Calculated properties

In the lab, ScN (Fm-3m) shows a volume of 10.94 Å³/atom (diffraction). When zinc blende scandium nitride is calculated with PBE0, the cell volume per atom is 14.5 Å^3/atom.
When Ga2Al3As5 (space group Cm) is calculated with DFT (r2SCAN) (remark: doubtful), the average electron effective mass is 0.34 m₀.
We ran MACE-MPA-0 (machine-learned potential) on LiBaSH (space group P4/nmm, #129) and found that its VRH shear modulus G is 10.95 GPa, its Young's modulus E in the Hill approximation is 29.41 GPa, its elastic stiffness coefficient c11 is 62.27 GPa, its elastic stiffness coefficient c12 is 56.75 GPa, its elastic stiffness coefficient c13 is 1.45 GPa and its elastic stiffness coefficient c33 is 54.58 GPa.
When TaNb₂S₆ (space group Cm, #8) is calculated with rVV10, the compression modulus is 52 GPa.
We ran hybrid DFT (HSE06) on Zr₄ZnInN₂ (space group P6̄m2, #187) and found that its cell volume per atom is 16.8 Å^3/atom.
We ran DFT (r2SCAN) on SrCa₂Ga₄ (space group Immm, #71) (biaxial ε_∥ = +3.6%, (001) plane) and found that its electronic DOS in a window of about ±0.2 eV centered on the Fermi energy is 0.529 states/eV per atom, its total energy per atom referenced to zero strain is 15.98 meV per atom and its average of the two in-plane principal stresses (tension taken as positive) is 2.576 GPa.
We ran r2SCAN+D3(BJ) on ordered K₀.₅Rb₀.₅AlO₂ (space group I4̄, #82) and found that its mean electronic dielectric constant ε_∞ is 2.653, its n_∞ (orientational average) is 1.629 and its birefringence (n_e − n_o) is -0.008.
We ran hybrid DFT (HSE06) on Lu₂Sc₃AgSe₈ (space group R3m, #160) and found that its cell volume per atom is 26.5 Å^3/atom.
When Sc₂ZrZnN (space group P4/mmm, #123) is calculated with PET-OMat-S (machine-learned potential), the cell volume per atom is 17.2 Å^3/atom.
When BiAlO3 (space group Cm) (on the lattice of BiGaO3) is calculated with HSEsol, the calculated smallest valence-to-conduction band gap at the same k-point is 4.070 eV.
We ran hybrid DFT (HSE06) on Pb₆S₃SeTe₂ (space group C2/m, #12) (+3.6% shear, axes [010] and [100]) (remark: without LO-TO splitting) and found that its highest phonon wavenumber at q = 0 (without LO–TO splitting) is 193 cm-1.
When AgAuBr₂Cl₂ (space group P1̄, #2) is calculated with SevenNet-0+D3(BJ) (machine-learned potential), the VRH shear modulus G is 3.11 GPa, the Young's modulus E in the Hill approximation is 8.52 GPa, the max. Γ phonon freq. (computed cell) is 300.8 cm-1, the alloy formation enthalpy from the C2/c parent compounds AgAuCl₄ and AgAuBr₄ is -1.690 meV per atom and the ν_H is 0.370.
When ordered ScRhTe₀.₇₅S₀.₂₅ (space group P4̄3m, #215) is calculated with DFT (r2SCAN), the formation energy is -1.17 eV per atom.
We ran AM05 on La2NiZn (space group R3m) and found that its formation energy is -0.22 eV per atom.
We ran WC on Pd₅Ag₃ (space group Cmmm, #65) (+1.6% axial strain along [010] at fixed cross-section) and found that its electronic DOS in a window of about ±0.2 eV centered on the Fermi energy is 0.848 states/eV per atom.
We ran rVV10 on HfNb₃S₈ (space group C2/m, #12) and found that its frequency of the lowest Γ-point optical mode (negative values denote imaginary frequencies) is 77.22 cm-1.
We ran MACE-MPA-0+D3(BJ) (machine-learned potential) on InGaS₃ (space group Cmc2₁, #36) (-3% axial strain along [100] at fixed cross-section) and found that its frequency of the lowest Γ-point optical mode (negative values denote imaginary frequencies) is 46.18 cm-1.
We ran AM05 on MnCuGa (space group P6₃/mmc, #194) (remark: doubtful: it includes the strain energy of another functional's geometry) and found that its formation energy is -0.05 eV per atom.
When WAl (space group P4/mmm, #123) is calculated with EAM (force field) (remark: doubtful: it relaxed to a cell whose proportions differ from the given one's by over 8%; without LO-TO splitting), the highest phonon wavenumber at q = 0 (without LO–TO splitting) is 285 cm-1.
We ran MS-PBEl on Ir2CuAl (space group P4/mmm) and found that its electronic DOS in a window of about ±0.2 eV centered on the Fermi energy is 0.921 states/eV per atom and its average Fermi velocity is 3.139 10⁵ m/s.
We ran HISS on HfCu (space group P4/nmm, #129) and found that its elastic stiffness coefficient c13 is 102.4 GPa, its elastic stiffness coefficient c33 is 194.6 GPa, its elastic stiffness coefficient c44 is 66.08 GPa, its ν_H is 0.289, its polycrystalline longitudinal sound velocity is 4.270 km s⁻¹ and its transverse wave speed c_T in a polycrystalline solid is 2.328 km s⁻¹.
We ran DFT (LDA) on AgAl (space group Pnma, #62) and found that its electronic DOS in a window of about ±0.2 eV centered on the Fermi energy is 0.250 states/eV per atom.
When ordered Sc₀.₇₅In₀.₂₅N (space group I4/mmm, #139) (at 3 GPa) is calculated with DFT (PBEsol) (remark: without LO-TO splitting), the highest phonon wavenumber at q = 0 (without LO–TO splitting) is 533 cm-1.
We ran DFT (PBEsol) on MgLu2GeO6 (space group R3) (-2.4% biaxial strain in the (0001) plane) (remark: without LO-TO splitting) and found that its highest phonon wavenumber at q = 0 (without LO–TO splitting) is 691 cm-1.
We ran rVV10 on Ta₃V₃Se₄ (space group Amm2, #38) and found that its formation energy is -0.42 eV per atom.
We ran DFT (r2SCAN) on ordered In₀.₂₅Al₀.₇₅P₀.₇₅Sb₀.₂₅ (space group Amm2, #38) (remark: doubtful: the gap is so narrow that the bands may be inverted) and found that its directionally averaged hole effective mass (harmonic mean) is 0.227 m₀.
When Mg₃ZrIr₄ (space group Im3̄m, #229) is calculated with PET-OMat-S (machine-learned potential), the VRH shear modulus G is 78.86 GPa, the Young's modulus E in the Hill approximation is 203.2 GPa, the elastic stiffness coefficient c11 is 241.6 GPa, the elastic stiffness coefficient c12 is 119.5 GPa, the elastic stiffness coefficient c44 is 93.64 GPa and the ν_H is 0.289.
When Cu₂Te₂S (space group C2/m, #12) is calculated with DFT (LDA), the cell volume per atom is 21.5 Å^3/atom.
We ran DFT (r2SCAN) on Ti6AgSn2 (space group P-62m) and found that its formation energy is -0.15 eV per atom.
When L12 CoPt₃ (biaxial ε_∥ = -3%, (001) plane) is calculated with PET-OMat-S (machine-learned potential) (remark: without LO-TO splitting), the highest phonon wavenumber at q = 0 (without LO–TO splitting) is 209 cm-1.
We ran DFT (PBEsol) on CoIn₂ (space group P4/mmm, #123) and found that its Debye temperature derived from elastic moduli is 312.3 K.
We ran DFT (r2SCAN) on CGe3Si (space group Imm2) and found that its formation energy is 0.44 eV per atom.